Simulation summary

## Ca₃VN₃ [Cmcm, #63]
PET-OMAD-S (machine-learned potential) results
mean atomic volume: 15.5 Å3/atom
experimental value: volume = 16.02 Å³/atom (diffraction)

## tetragonal Mo₅Si₃, (110) in-plane biaxial strain of +4.5%
PBEsol results
mean atomic volume: 14.9 Å3/atom
experimental value: unstrained Mo5Si3 (I4/mcm): volume = 14.17 Å³/atom (diffraction)